Simulation summary

Crystal & Space group & System & Theory & Remark & Result & observed \\
\hline
Sr2NiGe2O7 & P21212, #18 & - & PBE+U & - & maximum local spin moment 1.800 μB & - \\
Li2Cr2CS & P4mm, #99 & - & MACE-MPA-0 (machine-learned potential) & - & lowest ω_opt(Γ) (< 0 if imaginary) 130.9 cm^-1 & - \\
PbCdSSe & R3m, #160 & uniaxially strained by -1% along [0001] & PBEsol & - & mean strain normal to the load axis 0.341 % & - \\
Pb2BiTaO6 & Fm-3m, #225 & - & PW91 & - & calculated minimum direct energy gap 0.981 eV & - \\
Ga3Al3P5As & Pmm2, #25 & - & PBE & - & formation energy per atom -0.50 eV atom⁻¹ & - \\
SnSi3C4 & P3m1, #156 & (0001)-plane biaxial strain: +1.5% & GFN1-xTB (tight binding) & - & V/N 12.0 Å^3/atom & - \\
SnSi3 & R3m, #160 & uniaxially strained by +0.5% along [11-20] & PBEsol & without LO-TO splitting & maximum zone-center phonon frequency (no LO-TO splitting) 463 cm^-1 & - \\
zircon-type BTaO4 & - & - & LDA & - & formation energy per atom -3.29 eV atom⁻¹ & - \\
Sc3In2N5 & R-3m & -1.2% biaxial strain in the (0001) plane & PBEsol & - & lattice strain Δd/d0 of the (0001) planes 0.664 % & - \\
ZrS2 & P-3m1 & on the lattice of TiS2 & PBE+D3(BJ) & without LO-TO splitting & maximum zone-center phonon frequency (no LO-TO splitting) 382 cm^-1 & unstrained ZrS2 (1T trigonal, P-3m1): highest zone-centre phonon 334 cm⁻¹ (300 K, micro-Raman spectroscopy) \\
TiMoN2 & P3m1, #156 & (0001)-plane biaxial strain: +2.4% & LDA & - & electronic density of states near the Fermi level (within about 0.4 eV) 0.479 states/eV per atom & - \\
Mg2ZnO3 & Immm, #71 & (001)-plane biaxial strain: +4.5% & PBEsol & - & static dielectric constant κ 20.7 & - \\
MgZnO2 & Cm & +2% biaxial strain in the (010) plane, other dimensions held & PBEsol & doubtful & mh* (harmonic average over directions) 0.887 mₑ & - \\
GaVSe4 & Cmmm, #65 & - & PBEsol & - & electronic density of states near the Fermi level (within about 0.2 eV) 0.571 states/eV per atom; spin polarisation near the Fermi level 34.69 %; maximum local spin moment 0.360 μB & - \\
ZrTiMo2Si4 & Pmm2, #25 & - & r2SCAN & - & maximum first-shell bond length around molybdenum 2.596 Å & - \\
Cu2AlGaO4 & P-3m1 & - & r2SCAN & - & V/N 10.4 Å^3/atom & - \\